DFT results

Q: What does r2SCAN give for GeO2 (space group I4/mmm)?
A: The E_f is -1.67 eV/atom.
When GeO2 (phase not stated) is measured, the formation enthalpy is -551 kJ/mol (298 K).

Task: estimate the PBE result for BiAlO₃ (space group R3m) (remark: doubtful: it includes the strain energy of another functional's geometry).
Answer: E_f -2.03 eV/atom

Task: estimate the r2SCAN+rVV10 result for TaW₃ (space group Ama2).
Answer: E_f 0.06 eV/atom

Q: What does LDA give for WNbS₃Te (space group P6̄m2) (remark: doubtful: it includes the strain energy of another functional's geometry)?
A: The E_f is -0.86 eV/atom.

Q: What does r2SCAN give for CaBiS₂F (space group P4/nmm) (remark: doubtful: it includes the strain energy of another functional's geometry)?
A: The E_f is -1.96 eV/atom.

Q: What does rev-vdW-DF2 give for WSn₃STe₇ (space group Pm)?
A: The E_f is -0.10 eV/atom.

Q: What does LDA give for ordered HgCl₀.₅I₀.₅ (space group I4mm) (remark: doubtful: it includes the strain energy of another functional's geometry)?
A: The E_f is -0.56 eV/atom.

Q: What does MACE-MPA-0 (machine-learned potential) give for wurtzite gallium(III) antimonide (space group P6₃mc)?
A: The E_f is -0.17 eV/atom.
In the lab, GaSb (F-43m) shows a formation enthalpy of -41.9 kJ/mol, or -0.217 eV per atom.